compound	space group	system	experimental value	functional	V/N [Å^3/atom]
2H-WSe2	-	at 4.5 GPa	WSe2 (P63/mmc) at ambient pressure: volume 20.15 Å³/atom (diffraction)	GFN1-xTB (tight binding)	17.6
NbVTa2	Fm-3m	-	-	MACE-MPA-0 (machine-learned potential)	17.0
SrRhGe3	I4mm	at 10 GPa	-	PBEsol	18.0
PdAuNiSn2	P3m1	+0.5% biaxial strain in the (10-10) plane	-	optB88-vdW	19.4